In the lab, SnS (α, herzenbergite) shows a band gap of 1.1 eV (bulk). With GW (G0W0 from r2SCAN), we obtain for stannous sulfide (P212121, orthorhombic) a computed E_gap of 1.78 eV.

Calculations on HfTiNbTe6 (Cm, monoclinic) with r2SCAN+D3(BJ) yield an average distance from Hf to its 6 nearest neighbors of 2.852 Å and an average distance from Ti to its 6 nearest neighbors of 2.778 Å.

Calculations on Ta2W2Mo (R-3m, rhombohedral) with r2SCAN+SOC yield a heat of formation of -0.08 eV/atom.

Calculations on vanadium on the Pt site in delafossite PtCoO2 (1 in every 7 substituted) with r²SCAN yield a density of states N(E) averaged over approximately EF ± 0.4 eV of 0.197 states/eV per atom, a spin polarization near the Fermi level of 38.15 %, a total spin moment per cell of 2.342 Bohr magnetons and a maximum local spin moment of 1.762 Bohr magnetons.

With r²SCAN, we obtain for In on the Ni site in ZrNi2Si2 (I4/mmm, tetragonal) (1 in every 10 substituted) a ΔE_sub of 2.84 eV.

When Fe3Ge (Pm-3m) is measured, the ordered moment is 2.2 μB (for Fe, by magnetisation measurements). Calculations on D03 Fe3Ge with WC yield a density of states N(E) averaged over approximately EF ± 0.4 eV of 0.910 states/eV per atom, a spin polarization near the Fermi level of -10.61 % and a maximum local spin moment of 2.486 Bohr magnetons.

Calculations on Ti3In (Pm-3m, cubic) with vdW-DF3-opt2 yield a density of states N(E) averaged over approximately EF ± 0.2 eV of 1.089 states/eV per atom.

Calculations on FePtNi2 (I-4m2, tetragonal) with r2SCAN+rVV10 yield a density of states N(E) averaged over approximately EF ± 0.2 eV of 0.847 states/eV per atom, an average Fermi velocity of 2.859 10⁵ m/s, a spin polarization near the Fermi level of -66.17 % and a maximum local spin moment of 3.262 Bohr magnetons.

Calculations on Co5RuNi6Cu3 (P31m, trigonal) with HSE yield a density of states N(E) averaged over approximately EF ± 0.4 eV of 0.305 states/eV per atom, a spin polarization near the Fermi level of -27.39 % and a maximum local spin moment of 2.155 Bohr magnetons.

Calculations on CsLiCd3O4 (Cm, monoclinic) with TM yield a computed E_gap of 1.06 eV.

Calculations on a neutral O interstitial defect in HfPt8 (I4/mmm, tetragonal) (27-atom simulation cell, Pt-rich chemical potentials) with MACE-MPA-0 (machine-learned potential) (remark: doubtful) yield a ΔEf of 1.29 eV.

With GGA-PBEsol, we obtain for Ca3Ag2(100) surface (P4/mbm, tetragonal) (16.0-Å-thick slab) (remark: doubtful) a density of states N(E) averaged over approximately EF ± 0.2 eV of 0.669 states/eV per atom.

Calculations on Pt2AuSn4 (R-3m, rhombohedral) with HSE yield a density of states N(E) averaged over approximately EF ± 0.4 eV of 0.290 states/eV per atom.

Calculations on LiNaPb2Br5Cl (P1, triclinic) with r²SCAN yield a heat of formation of -1.48 eV/atom.

Calculations on lithium indium double tungstate (C2/c, monoclinic) with DD-r2SCANH yield a computed maximum gap around the Fermi energy of 5.654 eV and a computed electronic gap between occupied and empty levels of 5.654 eV.

With GGA-PBEsol, we obtain for BeCdSnPbAs4 (I-4, tetragonal) an enthalpy of mixing ΔH_mix from the I-42m end members BeCdSn2As4 and BeCdPb2As4 of -0.107 meV per atom.

With SCAN+rVV10, we obtain for RhZnSn (F-43m, cubic) a density of states N(E) averaged over approximately EF ± 0.4 eV of 0.439 states/eV per atom.

Calculations on In2Al6AsSb7 (P3m1, trigonal) with r²SCAN yield an a-axis length of 4.382 Å and a length of lattice vector c of 28.86 Å.

Calculations on O on the N site (site 5 of 7) in Sc4InGa2N7 (I4mm, tetragonal) (doped with 14.3% oxygen) with HSE yield a computed maximum gap around the Fermi energy of 1.468 eV and a computed electronic gap between occupied and empty levels of 0.000 eV.

With vdW-DF-cx, we obtain for Sb on the P site (site 2 of 3) in Y2RuNi3P4 (P-4m2, tetragonal) (1 in every 16 substituted) (remark: doubtful: it includes the strain energy of another functional's geometry) a ΔE_sub of 2.51 eV.

When undoped SiO2 (amorphous, fused silica) is measured, the band gap is 8.9 eV. Calculations on Pt on the Si site in silicon(IV) oxide (I-42d, tetragonal) (1 in every 16 substituted) with HSE (remark: doubtful) yield a computed maximum gap around the Fermi energy of 2.233 eV.

With SOGGA, we obtain for Cu on the Ni site in V2NiSi2 (C2/m, monoclinic) (1 in every 6 substituted) (remark: doubtful: it includes the strain energy of another functional's geometry) a ΔE_sub of 1.06 eV.

With HSE, we obtain for Ir on the Sn site in ilmenite-type calcium metastannate (1 in every 8 substituted) a computed electronic gap between occupied and empty levels of 1.783 eV, a total spin moment per cell of 1 Bohr magnetons and a maximum local spin moment of 0.747 Bohr magnetons.

With r2SCAN+D3(BJ), we obtain for P on the S site (site 2 of 3) in La3AgSnS7 (P63, hexagonal) (1 in every 14 substituted) a computed electronic gap between occupied and empty levels of 0.617 eV.

Calculations on NiAuIn2(10-10) surface (P-3m1, trigonal) (3.6-Å-thick slab) with BEEF-vdW yield a workfunction of 4.21 eV.

With HSEsol, we obtain for CoNi2Se4(001) surface (C2/m, monoclinic) (15.9-Å-thick slab) a workfunction of 5.34 eV.

Calculations on a neutral Y interstitial in BaYB12 (Fm-3m) (56-atom cell, from the pure elements) with HSE (remark: doubtful: it includes the strain energy of another functional's geometry) yield a ΔEf of 4.52 eV.

With GGA-PBEsol, we obtain for a neutral La-site vacancy in LaIr2Zn2B (P4/mmm, tetragonal) (24 atoms/cell) a density of states N(E) averaged over approximately EF ± 0.4 eV of 0.350 states/eV per atom.

With r²SCAN, we obtain for a film with its surfaces parallel to the (010) planes of Au4CuGa (~11 Å thick ({001} of the parent tetragonal lattice), outermost Au replaced by Pd) a computed E_gap of 0.00 eV.

With DD-r2SCANH, we obtain for YScTa2O8 (C2, monoclinic) a computed maximum gap around the Fermi energy of 6.078 eV and a computed electronic gap between occupied and empty levels of 6.078 eV.

With r²SCAN, we obtain for a neutral Ga-on-Sc antisite in Sc2In3GaN6 (C2/m) (36-atom cell, from the pure elements) a ΔEf of 4.01 eV.

With r²SCAN, we obtain for Mo on the Sr site in tetragonal strontium titanium trioxide (1 in every 8 substituted) a ΔE_sub of 7.87 eV.